Computed values

Compound, Space group, Theory, Remark, Result, experiment
ordered ScSb0.5As0.5, R-3m, MACE-MPA-0 (machine-learned potential), -, bulk elastic modulus 73 GPa, -
TlFe7N2, P4/mmm, SOGGA, -, average volume per atom 10.7 Å³/atom, -
YTeF, P63/mmc, SevenNet-0 (machine-learned potential), without LO-TO splitting, top zone-centre optical mode 415 cm^-1, -
SnSeS, P-4m2, HSE06+D3(BJ), -, calculated band gap 1.14 eV, "SnSeS (alloy, P-3m1): band gap = 1.59 eV (nanostructure, diffuse reflectance)"